Calculated properties

Crystal, Symmetry, System, Functional, Cell volume per atom [A^3/atom], measured
Mg5NbO6, "C2/m, no. 12", -, MS-PBEl, 10.0, -
Rb2ZrCl6 (rubidium hexachlorozirconate), "R-3, no. 148", (11-20) in-plane biaxial strain of +2.4%, r2SCAN+D3(BJ)-ATM, 29.7, unstrained Rb2ZrCl6 (Fm-3m): volume 29.29 Å³/atom (diffraction)